Computed values

* demartinite (F$_6$K$_2$Si): GGA-PBE volume 15.1 Å³/atom; vs measured: volume 14.16 Å³/atom (diffraction)